## hexagonal TiCO4 (No. 186)
HSE03 results
computed band-gap energy: 4.91 eV

## orthorhombic In4P3As (No. 38)
GFN1-xTB (tight binding) results
atomic volume: 26.9 A^3/atom

## tetragonal lanthanum niobate (No. 88)
DFT (PBEsol) results
computed direct gap Eg,dir: 4.199 eV
measured: LaNbO4 (C2/c): optical gap = 4.35 eV (from a fit that allows for excitons, at an unstated temperature, by diffuse reflectance, on a powder)

## monoclinic HfVSe4 (No. 10), ε_biax = -0.75% in the (100) plane
DFT (PBEsol) results
computed band-gap energy: 0.00 eV

## tetragonal V13Ni3 (No. 123)
DFT (PBEsol) results
computed band-gap energy: 0.00 eV

## rhombohedral LaAgO2 (No. 166)
optB88-vdW results
elastic stiffness c33: 185.7 GPa
elastic stiffness c44: 7.60 GPa
Poisson's ratio (Hill): 0.389

## rhombohedral GeSi3C (No. 160), ε_biax = +2.4% in the (0001) plane
DFT (PBE) results
atomic volume: 17.6 A^3/atom

## orthorhombic TiNbSe4 (No. 65)
DFT (PBEsol) results
atomic volume: 22.3 A^3/atom

## trigonal TaMo3N4 (No. 164), constrained to the VMo3N4 lattice
DFT (PBE) results
mean nearest-neighbour distance: 2.136 angstrom
average of the 6 shortest interatomic distances from the Ta site: 2.205 angstrom

## tetragonal Pd2NiGe2Si (No. 115), ε_biax = -3.6% in the (001) plane
SevenNet-l3i5 (machine-learned potential) results
remark: doubtful: it relaxed to a cell whose proportions differ from the given one's by over 8%
atomic volume: 15.2 A^3/atom

## Sc2Se2Te, two-dimensional crystal, in-plane εxx = εyy = +0.75%
GLLB-SC results
average electron effective mass: 0.57 m_0

## monoclinic Sn4S2SeTe (No. 6)
rev-vdW-DF2 results
E_form: -0.46 eV atom⁻¹

## trigonal ZrSnSe4 (No. 164), ε_biax = +2% in the (0001) plane
r2SCAN+D3(BJ) results
out-of-plane strain normal to (0001): -1.247 %

## 3R-tantalum disulfide
PBE+rVV10L results
DOS within ~0.2 eV of EF: 0.741 states/eV per atom
⟨vF⟩: 2.704 10⁵ m/s

## cubic AgSn2 (No. 225)
DFT (PBEsol) results
compression modulus: 67 GPa

## rock-salt silver bromide (No. 225)
DFT (PBE) results
atomic volume: 25.3 A^3/atom
measured: volume = 24.07 Å³/atom (diffraction)

## In2ScAlO4 (P-3m1)
r2SCAN meta-GGA results
lowest optical phonon frequency at Γ (imaginary shown as negative): 44.59 cm^-1

## orthorhombic TaTi2NbO8 (No. 47)
r2SCAN meta-GGA results
atomic volume: 11.2 A^3/atom

## trigonal Hf2WSiC4 (No. 156)
r2SCAN meta-GGA results
DOS within ~0.2 eV of EF: 0.358 states/eV per atom

## tetragonal NaTlSe2 (No. 119)
r2SCAN+D4 results
DOS within ~0.2 eV of EF: 0.364 states/eV per atom

## monoclinic In2Ga3AlSb6 (No. 8), under +2.4% shear between [010] and [100]
DFT (PBE) results
strain-induced change in total energy: 1.379 meV/atom
shear stress: 0.593 GPa

## zinc-blende gallium arsenide (No. 216), ε_biax = +1.5% in the (110) plane
DFT (PBE) results
crystal density: 4.945 g/cm3
mean nearest-neighbour distance: 2.499 angstrom
shortest As nearest-neighbour distance: 2.499 angstrom
maximum first-shell bond length around arsenic: 2.517 angstrom
out-of-plane strain normal to (110): -0.685 %
measured: unstrained GaAs (F-43m): density = 5.34 g/cm³ (single crystal)

## orthorhombic HfTiSiGe (No. 25), P = 2 GPa
DFT (PBE) results
maximum first-shell bond length around hafnium: 3.154 angstrom
relative change in volume ΔV/V0: -1.804 %

## 3R-WS2 (R3m)
GW (G₀W₀@PBEsol) results
computed band-gap energy: 1.29 eV
measured: optical gap = 2.07 eV (3R)